First-principles data

Crystal & Symmetry & Case & Method & Remark & Result & measured \\
\hline
AlSbO3 & Pm-3m & - & revPBE & - & volume per atom 10.8 Å³/atom & - \\
Mg3S2Te & P3m1 & - & SevenNet-0 (machine-learned potential) & - & elastic constant C$_{44}$ 14.40 GPa; Poisson's ratio (Hill) 0.328; aggregate compressional wave velocity V$_P$ 4.848 km/s; S-wave velocity of the polycrystalline material 2.452 km/s; Debye temperature from elastic wave velocities 274.5 K & - \\
Cd$_5$HgSe$_5$Te & Cm, No. 8 & - & PET-MAD-S 1.6 (machine-learned potential) & without LO-TO splitting & highest-frequency Γ mode without LO–TO splitting 186 cm-1 & - \\
Li$_3$PS$_3$Se & Aem2, No. 39 & - & LDA & doubtful: it includes the strain energy of another functional's geometry & ΔE$_f$ -0.98 eV per atom & - \\
beta-quartz germanium dioxide & - & - & PET-OMat-S (machine-learned potential) & - & volume per atom 16.8 Å³/atom & GeO2 (P42/mnm): volume 9.20 Å³/atom (diffraction) \\
CoFe$_6$Pt & P4/mmm, No. 123 & +2% (001) biaxial strain & PET-OMat-S (machine-learned potential) & - & strain-induced change in total energy 5.340 meV per atom; average in-plane stress (σ$_{xx}$ + σ$_{yy}$)/2 (tensile > 0) 3.461 GPa & - \\
tetragonal barium titanate & P4mm, No. 99 & -1.5% axial strain in the [001] direction & rigid-ion Morse (force field) & doubtful & strain-induced change in total energy 1.230 meV per atom; stress along the uniaxial loading direction (positive for tension) -2.090 GPa & - \\
HfS$_4$Zr & P2$_1$/m, No. 11 & - & PBEsol & - & volume per atom 19.5 Å³/atom & - \\
BiLiO$_6$SnTi & R3, No. 146 & +2.25% axial strain in the [11$\bar{2}$0] direction & revTPSS & - & effective mass of electrons 1.64 m_e & - \\
C$_5$Si$_9$ & R3m, No. 160 & - & PBEsol & - & N(E) within ~0.4 eV of E$_F$ 0.226 states/eV per atom & - \\
Al$_2$InN$_8$Sc$_4$Y & Cm, No. 8 & - & PET-MAD-S 1.6 (machine-learned potential) & - & volume per atom 13.9 Å³/atom & - \\
Al$_5$Ta$_3$ & Pmmm, No. 47 & +1% (001) biaxial strain & PBE & - & N(E) within ~0.2 eV of E$_F$ 0.530 states/eV per atom; strain-induced change in total energy 2.182 meV per atom; average in-plane stress (σ$_{xx}$ + σ$_{yy}$)/2 (tensile > 0) 2.040 GPa & - \\